Calculated properties

Within linear response in PBEsol, cubic La3Lu in Pm-3m is found to have an electron-phonon coupling constant λ of 0.95.
orthorhombic RaAg2Tl in Pmma was studied in linear response in PBEsol, where its electron-phonon coupling constant λ equals 0.50.
cubic Ti4Re3Al in Im-3m was studied in linear response in PBEsol, where its electron-phonon coupling constant λ equals 0.54.
Within linear response in r2SCAN, cubic LaDyAl4 in F-43m is found to have an electron-phonon coupling constant λ of 1.04.
tetragonal Pd4PtAlI2 in I4/mmm was studied in linear response in PBEsol, where its electron-phonon coupling constant λ equals 0.17.
Within linear response in PBEsol, LuTl in Pm-3m is found to have an electron-phonon coupling constant λ of 0.45.
Within linear response in r2SCAN, L12 ScAl3 in Pm-3m is found to have an electron-phonon coupling constant λ of 0.20.
Within linear response in PBEsol, tetragonal ErPt2B2C in I4/mmm is found to have an electron-phonon coupling constant λ of 1.38.
Within linear response in PBEsol, tetragonal LiGe in P4/mmm is found to have an electron-phonon coupling constant λ of 0.66.
Within linear response in PBEsol, Sc3Be2Si2As in R-3m is found to have an electron-phonon coupling constant λ of 0.25.
Within linear response in PBEsol, D019 MgCd3 is found to have an electron-phonon coupling constant λ of 0.36. In experiments on it, the electron–phonon coupling constant is 0.33 (ordered hcp, approximate, from point-contact EPI function, point-contact spectroscopy).
Within linear response in PBEsol, cubic Sc3GaO in Pm-3m is found to have an electron-phonon coupling constant λ of 0.31.
Within linear response in PBEsol, cubic AcRhH3 in Pm-3m is found to have an electron-phonon coupling constant λ of 0.60.
tetragonal MgPt in P4/mmm was studied in linear response in PBEsol, where its electron-phonon coupling constant λ equals 0.12.
cubic CaZrTcH6 in F-43m was studied in linear response in PBEsol, where its electron-phonon coupling constant λ equals 1.00.
rhombohedral Ca2Rh3Ga in R-3m was studied in linear response in PBEsol, where its electron-phonon coupling constant λ equals 0.37.
Within linear response in PBEsol, tetragonal ScIr2Si2 in I4/mmm is found to have an electron-phonon coupling constant λ of 0.35.
cubic Zr3Ge in Pm-3n was studied in linear response in PBEsol, where its electron-phonon coupling constant λ equals 1.09.
Within linear response in r2SCAN, hexagonal YAlGe in P63/mmc is found to have an electron-phonon coupling constant λ of 0.28.
Within linear response in PBEsol, LaZn2Al2 in I4/mmm is found to have an electron-phonon coupling constant λ of 0.26.
tetragonal HfCuSiAs in P4/nmm was studied in linear response in PBEsol, where its electron-phonon coupling constant λ equals 0.18.
Within linear response in PBEsol, hexagonal Ti2CP in P63/mmc is found to have an electron-phonon coupling constant λ of 0.66.
La7Lu in Fm-3m was studied in linear response in PBEsol, where its electron-phonon coupling constant λ equals 1.29.
rhombohedral Ac2BiTe in R-3m was studied in linear response in PBEsol, where its electron-phonon coupling constant λ equals 0.27.
orthorhombic Zr2Al3 in Fdd2 was studied in linear response in r2SCAN, where its electron-phonon coupling constant λ equals 0.32.
tetragonal Nb2MoSi2 in P4/mbm was studied in linear response in r2SCAN, where its electron-phonon coupling constant λ equals 0.54.
1T-RhTe2 in P-3m1 was studied in linear response in PBEsol, where its electron-phonon coupling constant λ equals 0.70.
Within linear response in PBEsol, rock-salt GaTe in Fm-3m is found to have an electron-phonon coupling constant λ of 0.62.
C15 CaPt2 was studied in linear response in r2SCAN, where its electron-phonon coupling constant λ equals 0.49.
tetragonal YB2C2 in P4/mbm was studied in linear response in r2SCAN, where its electron-phonon coupling constant λ equals 0.50. In the lab, YB2C2 (P4/mbm) shows an electron–phonon coupling constant of 0.4 (polycrystal, by McMillan's formula, McMillan formula with Tc = 1.0 K).
Within linear response in PBEsol, cubic Laves phase Au2Bi is found to have an electron-phonon coupling constant λ of 0.49.
YScB4C4 in P4/m was studied in linear response in r2SCAN, where its electron-phonon coupling constant λ equals 0.50.